Calculated properties

GaMn<sub>3</sub>Zr<sub>2</sub> in R-3m, no. 166 by r²SCAN => stiffness matrix element C<sub>11</sub> 190 GPa, stiffness matrix element C<sub>12</sub> 28.0 GPa, stiffness matrix element C<sub>13</sub> 45.9 GPa, stiffness matrix element C<sub>33</sub> 214 GPa, stiffness matrix element C<sub>44</sub> 71.2 GPa, stiffness matrix element C<sub>14</sub> 3.6 GPa
C<sub>9</sub>H<sub>8</sub>CuN<sub>4</sub>O<sub>3</sub> in P-1, no. 2 by r2SCAN+rVV10 => μ<sub>0M</sub> 0.045 T
V4Mn5Al in P4/mmm by r²SCAN => Al atomic magnetic moment μ(Al) -0.13 μ_B
V<sub>2</sub>RbSbO<sub>8</sub> in C2/m, no. 12 by r²SCAN => energy above the convex hull 0.0 meV/atom, energy of cohesion 5.21 eV/atom, density 3.61 g/cm³, ΔE<sub>f</sub> with SOC -2.257 eV/atom
portlandite calcium dihydroxide by r2SCAN+rVV10 => shear elastic modulus 25.2 GPa, E 63.3 GPa, Poisson's ratio ν 0.26, density 2.34 g/cm³, bulk modulus of elasticity 39.7 GPa, universal anisotropy index A^U 1.3 [measured: shear modulus = 21.2 GPa (single crystal, Brillouin scattering), Young's modulus = 38 GPa, Poisson's ratio = 0.23 (single crystal, Brillouin scattering), density = 2.24 g/cm³ (portlandite), bulk modulus = 33 GPa]
Pd<sub>9</sub>MgY<sub>2</sub> in P4/mmm, no. 123 by r²SCAN => mean ε2 over 800–2500 nm (interband only, no Drude term) 20
Sn<sub>2</sub>AlAgBa in I-4m2, no. 119 by r²SCAN => mean ε2 over 800–2500 nm (interband only, no Drude term) 26
WFe<sub>2</sub>Ba<sub>3</sub>O<sub>9</sub> in P-3m1, no. 164 by r2SCAN+U => ΔE to next VB (same spin) 0.00 eV